Simulation summary

According to GGA-PBEsol, Ga₃Ir₃TiHf₂Mg₃ (Imm2, No. 44) ((001) in-plane biaxial strain of +3.6%, no out-of-plane cell relaxation) has a calculated smallest direct gap of 0.955 eV.
At the PBEsol+SOC level, InMn (P6/mmm, No. 191) shows a density of states within about 0.2 eV of the Fermi level of 1.207 states/eV per atom, a largest spin moment on one atom of 3.205 μB and a largest orbital moment on one atom, in size of 0.009 μB.
According to MACE-MPA-0 (machine-learned potential), SnCuCo₂ (P4/mmm, No. 123) has a volume of 13.1 Å³ per atom.
According to r2SCAN meta-GGA, WZrGe₂Si₂ (P4mm, No. 99) has a calculated band gap of 0.00 eV.
At the MACE-MPA-0 (machine-learned potential) level, GaRhBa (P4/nmm, No. 129) (remark: doubtful: it relaxed to a cell whose proportions differ from the given one's by over 8%) shows a volume of 29.3 Å³ per atom.
According to LAK, HfV2C (Cmmm) (on the lattice of HfTi2C) has a spin polarisation near the Fermi level of 24.96 % and a largest spin moment on one atom of 0.423 μB.
At the DFT-LDA level, AlCs₂H₅ (P4/mmm, No. 123) shows a formation energy of -0.38 eV per atom.
At the GGA-PBEsol level, TaVRh2 (P4/mmm) shows a volume of 14.3 Å³ per atom.
At the AM05 level, Cd₂YSbO₆ (R3, No. 146) (in the YCd₂BiO₆ lattice) shows a calculated smallest direct gap of 1.606 eV.
At the r2SCAN meta-GGA level, AuMgCsTe₂ (Cmme, No. 67) shows a mean electronic relative permittivity of 5.078 and a long-wavelength refractive index (mean over directions) of 2.253.
At the GGA-PBEsol level, ordered Ba₀.₅Sr₀.₅S₀.₂₅Se₀.₇₅ (Pmmm, No. 47) (remark: doubtful) shows a mean electron effective mass of 0.39 electron masses.
According to rMS-RPBEl, AuPdSc₂ (P4/mmm, No. 123) has a formation energy of -0.91 eV per atom.
According to PET-OMat-S (machine-learned potential), Cd4Hg2SSe5 (P3m1) has a volume of 29.6 Å³ per atom.
In experiments on InN (P63mc), the volume is 15.39 Å³/atom (diffraction). According to optB88-vdW, InN (indium mononitride) (F-43m, No. 216) has a volume of 16.4 Å³ per atom.
At the PET-OMat-S (machine-learned potential) level, AlGaSrSe₄ (P4/nbm, No. 125) shows a shear modulus (Hill average) of 15.91 GPa, a Young's modulus (Hill average) of 39.65 GPa, an elastic constant C11 of 39.69 GPa, an elastic constant C12 of 16.77 GPa, an elastic constant C13 of 12.07 GPa and an elastic constant C33 of 80.27 GPa.
According to r2SCAN meta-GGA, PtRh (Pmmn, No. 59) has a volume of 14.5 Å³ per atom.